DFT results

Calculations on a (001)-oriented surface of orthorhombic NiGe [Pnma] (8.6 Å film) with DFT (PBEsol) yield a surface energy per unit area of 1.65 J/m2. Calculations on a (010)-oriented surface of orthorhombic Ti2N2O [Cmc2_1] (9.1 Å film) with PBEsol+U yield an E_vac − E_CBM of 2.11 eV. Calculations on a sheet of WMoS2Se2 [Cm] (1 layer) with r2SCAN+D3(BJ) (remark: doubtful) yield a hole effective mass (harmonic mean over directions) of 0.525 m_e. Calculations on olivine-type MgAl2S4 with r2SCAN0 yield a theoretical largest energy gap near the Fermi level of 5.072 eV and a theoretical energy separation between the highest filled and lowest empty states of 5.072 eV. Measurements on it find a band gap of 4.33 eV (single crystal, 13 K, optical absorption).